Simulation summary

crystal	symmetry	theory	V/N [A^3/atom]	observed
tetragonal Hf₂FeIn	P4/mmm, no. 123	LDA	17.4	-
orthorhombic Na₂SnI₄	Cmmm, no. 65	SCAN+rVV10	36.8	-
orthorhombic Ta₆W₅Al	Immm, no. 71	HISS	16.7	-
PbZrO3	Amm2	SevenNet-l3i5 (machine-learned potential)	15.2	volume 14.36 Å³/atom (diffraction)